- In2BaO4 (No. 182): r2SCAN+D3(BJ) calculated band gap 1.85 eV; vs experiment: In2BaO4 (monoclinic, P21/c): band gap 2.8 eV (powder, diffuse reflectance)
- CoB (P-6m2), on the lattice of RuB: DFT-PBEsol calculated band gap 0.00 eV; vs experiment: unstrained CoB (Pnma): band gap 0 eV (a metal, no gap)
- MoWTaTi (No. 35): DFT-HSE06 calculated band gap 0.00 eV
- ZrCd2O4 (No. 55): TASK calculated band gap 2.92 eV
- BaSr3SbBr5 (Imm2), -2.4% biaxial strain in the (010) plane, other dimensions held: DFT-HSE06 calculated band gap 1.96 eV
- ordered Mg0.5Zn0.5O (No. 115), (001) plane strained biaxially by +2%: DFT-HSE06 calculated band gap 3.46 eV; vs experiment: Mg0.5Zn0.5O (alloy): band gap 4.5 eV (film, metastable solid solution)
- PbBeSb2 (No. 122): DFT-PBEsol calculated band gap 0.00 eV
- ordered In0.25Al0.75Bi (No. 156): DFT-HSE06 calculated band gap 0.00 eV